First-principles data

Q: What does PBEsol give for Ca3Cu2FeO6 in P4/mmm, No. 123 (+0.5% biaxial strain in the (001) plane)?
A: The V/N is 11.7 Å³/atom.

Q: What does r²SCAN give for rutile HfO2 (remark: without LO-TO splitting)?
A: The highest phonon wavenumber at q = 0 (without LO–TO splitting) is 801 cm⁻¹.
Experiment gives HfO2 (monoclinic, P21/c) a highest zone-centre phonon of 774 cm⁻¹ (highest Raman-active mode, Raman spectroscopy).

Task: estimate the WC result for Cd4ZnSe5 in I-4m2, No. 119 (+1.6% uniaxial strain along [001], other dimensions held).
Answer: calculated energy band gap 0.38 eV

Task: estimate the PBE result for RbCuTe in P4/nmm (+1% biaxial strain in the (001) plane).
Answer: E(ε) − E(0) 0.702 meV/atom and mean biaxial stress (tension positive) 0.401 GPa

Q: What does PBE give for kesterite-type Cu2HgSnSe4 (-2% biaxial strain in the (001) plane)?
A: The E(ε) − E(0) is 3.878 meV/atom and the mean biaxial stress (tension positive) is -1.183 GPa.

Task: estimate the PBE+D3(BJ)+SOC result for zincblende AlAs in F-43m, No. 216.
Answer: calculated energy band gap 1.40 eV
As measured, AlAs (F-43m) has a band gap of 2.17 eV (300 K).

Q: What does r²SCAN+rVV10 give for orthorhombic Ag3Sn (+0.8% uniaxial strain along [001])?
A: The calculated energy band gap is 0.00 eV.
Experiment gives unstrained Ag3Sn (Pmmn) a band gap of 0 eV (a metal, no gap).

Task: estimate the MACE-MPA-0 (machine-learned potential) result for Co3Zn3As2 in Pmm2.
Answer: V/N 14.4 Å³/atom

Q: What does PET-MAD-S 1.6 (machine-learned potential) give for cubic InP in F-43m, No. 216 (-0.75% uniaxial strain along [110])?
A: The E(ε) − E(0) is 0.475 meV/atom and the axial stress under uniaxial loading (tensile positive) is -0.707 GPa.

Task: estimate the BLYP result for IrPtGeSi in Pm, No. 6 (remark: doubtful: it includes the strain energy of another functional's geometry).
Answer: E_f -0.40 eV/atom

Q: What does SCAN give for Ru3Sb in Pmmn (remark: doubtful: it includes the strain energy of another functional's geometry)?
A: The E_f is 0.18 eV/atom.

Task: estimate the r²SCAN+rVV10 result for La2Mn2O7 in Fd-3m, No. 227 (remark: doubtful: it includes the strain energy of another functional's geometry).
Answer: E_f -2.86 eV/atom

Q: What does PBEsol give for MoSi2-type Hf2Cu in I4/mmm, No. 139?
A: The density of states within about 0.2 eV of the Fermi energy is 0.498 states/eV per atom, the average Fermi velocity is 4.200 10⁵ m/s, the orientationally averaged unscreened plasma frequency is 3.745 eV, the basal-plane Drude plasma energy ħω_p is 3.934 eV, the c-axis Drude plasma frequency is 3.334 eV and the ⟨ρλ⟩ (orientational average) is 16.93 10⁻¹⁶ Ω m².

Task: estimate the PBE result for Zr3Si3N8 in P-6, No. 174 (remark: doubtful).
Answer: directionally averaged hole effective mass (harmonic mean) 3.545 m0

Task: estimate the PBEsol result for ScGaN2 in P3m1, No. 156.
Answer: E_f -1.08 eV/atom

Q: What does PBEsol give for Zn3Sb2P4 in P-43m, No. 215?
A: The V/N is 23.1 Å³/atom.

Q: What does PBEsol give for a nanosheet of HfTiSe2Te2 (remark: doubtful)?
A: The density of states within about 0.2 eV of the Fermi energy is 0.272 states/eV per atom.

Q: What does PW91 give for CoIr in P4/nmm, No. 129 (P4/nmm order with 50% unlike pairs)?
A: The magnetic moment is 0.69 μB per atom.

Q: What does PET-OMat-S (machine-learned potential) give for Li2MnN2 in P-3m1, No. 164 (-0.75% uniaxial strain along [1-100]) (remark: without LO-TO splitting)?
A: The highest phonon wavenumber at q = 0 (without LO–TO splitting) is 674 cm⁻¹.

Task: estimate the PBE result for B1 CrN (remark: not the ground state).
Answer: magnetic moment 1.38 μB per atom

Q: What does GFN1-xTB (tight binding) give for Ge15Si in P3m1, No. 156 (-1.2% biaxial strain in the (0001) plane)?
A: The V/N is 23.8 Å³/atom.

Q: What does HSE06 give for a nanosheet of BiAs5Se2Te7 (on the lattice of BiSb5Se2Te7)?
A: The calculated direct gap E_g,dir is 0.823 eV.

Task: estimate the PBE result for ErCuAs2 in P4/nmm (remark: not the ground state).
Answer: magnetic moment 0.66 μB per atom

Q: What does PBE give for BaCuNiP2 in I-4m2, No. 119?
A: The ρ_calc is 5.580 g/cm³, the average nearest-neighbor distance is 2.522 Å, the a-axis length is 4.015 Å, the c lattice constant is 11.87 Å and the mean P-site bond distance (CN = 4) is 2.308 Å.

Task: estimate the r²SCAN result for SnSi2CO8 in C2, No. 5.
Answer: ρ_calc 3.634 g/cm³, average nearest-neighbor distance 1.553 Å, a-axis length 6.422 Å, b lattice parameter 6.397 Å, c lattice constant 7.004 Å and angle β between the conventional lattice vectors a and c 90.45 °

Task: estimate the PBEsol result for FeRu in P4/nmm, No. 129.
Answer: density of states within about 0.2 eV of the Fermi energy 1.062 states/eV per atom, spin polarisation near the Fermi level 1.45 % and largest on-site spin moment 2.250 μ_B

Q: What does PBEsol give for TiNbSi4 in Pmma, No. 51 (-4.5% biaxial strain in the (001) plane)?
A: The density of states within about 0.4 eV of the Fermi energy is 0.349 states/eV per atom, the E(ε) − E(0) is 76.90 meV/atom and the mean biaxial stress (tension positive) is -20.14 GPa.

Task: estimate the MACE-MPA-0 (machine-learned potential) result for GeO2 in P42/nmc (remark: doubtful: it includes the strain energy of another functional's geometry).
Answer: E_f -1.63 eV/atom
Experiment gives GeO2 (P3121) a formation enthalpy of -554.6 kJ/mol (at 298 K, by fluorine reaction calorimetry).

Q: What does PBE give for GaInN2 in P4/nmm, No. 129?
A: The ρ_calc is 7.649 g/cm³, the average nearest-neighbor distance is 2.114 Å, the a-axis length is 3.213 Å, the c lattice constant is 8.942 Å and the mean Ga-site bond distance (CN = 6) is 2.214 Å.

Task: estimate the PET-OMat-S+D3(BJ) (machine-learned potential) result for Hf3Si3As8 in C2, No. 5.
Answer: E_f -0.21 eV/atom

Q: What does AM05 give for LiNbO2 in P63/mmc?
A: The calculated direct gap E_g,dir is 1.661 eV.

Q: What does LAK give for InAlN2 in P3m1 (+1% biaxial strain in the (0001) plane)?
A: The calculated direct gap E_g,dir is 1.663 eV.
When Al0.5In0.5N (alloy, wurtzite, P63mc) is measured, the optical gap is 2.56 eV (film, sputtered on sapphire, degenerate n-type 10^20-10^21 cm-3, Burstein-Moss shifted).